DFT results

Task: estimate the DFT-LDA result for Al3Ga2In2As7 (space group R3m, #160).
Answer: volume 23.7 Å3/atom

Task: estimate the r2SCAN meta-GGA result for Y2PtCuAl4 (space group Amm2).
Answer: electron-phonon resistivity at 300 K 21.5 uOhm cm

Task: estimate the HSE06 hybrid DFT result for CaRuNiSi2 (space group I-4m2) (on the lattice of CaRuPtSi2).
Answer: density of states N(E) averaged over approximately E_F ± 0.2 eV 0.280 states/eV per atom

Q: What does r2SCAN meta-GGA give for Cd3MgO4 (space group Pmmm, #47)?
A: The unit-cell parameter a is 3.240 angstrom, the lattice parameter b is 4.631 angstrom, the unit-cell parameter c is 6.581 angstrom, the density is 7.157 g/cm3 and the mean nearest-neighbor separation is 2.256 angstrom.

Task: estimate the r2SCAN meta-GGA result for Cd2Mg2STe3 (space group Cm, #8) (P = 1.5 GPa).
Answer: lowest zone-center optical phonon frequency (negative if imaginary) 31.52 cm⁻¹, mean electronic dielectric constant ε_∞ 5.774 and n_∞ (orientational average) 2.403

Task: estimate the SOGGA result for Co4La2B2SiGe (space group Amm2, #38).
Answer: volume 14.4 Å3/atom

Q: What does HSE06 hybrid DFT give for AlAs (space group P42/mnm)?
A: The lowest zone-center optical phonon frequency (negative if imaginary) is 34.47 cm⁻¹.

Experimentally, BaSnO3 (Pm-3m) has a volume of 13.87 Å³/atom (diffraction).
Q: What does r2SCAN+rVV10 give for cubic BaSnO3 (space group Pm-3m)?
A: The volume is 14.0 Å3/atom.

Task: estimate the HISS result for Hf2Cr3Mn (space group R-3m) (+3.6% uniaxial strain along [11-20], other dimensions held).
Answer: density of states N(E) averaged over approximately E_F ± 0.2 eV 0.382 states/eV per atom, strain-induced change in total energy 15.03 meV atom⁻¹ and uniaxial stress (+ tensile, − compressive) 9.584 GPa

Q: What does HSE12 give for PtCoNbSi2 (space group I-4m2, #119) (remark: doubtful: the cells may be in different spin or electronic states, so their differences needn't come from the stated change; without LO-TO splitting)?
A: The highest optical phonon frequency at Γ is 595 cm⁻¹.

Q: What does DFT (PBEsol) give for In2Cd2Zn3S8 (space group F222, #22) (-3.6% biaxial strain parallel to (001)) (remark: without LO-TO splitting)?
A: The highest optical phonon frequency at Γ is 339 cm⁻¹.

Task: estimate the HSE06 hybrid DFT result for Ba3BN3 (space group P4/mmm, #123).
Answer: calculated band gap 1.39 eV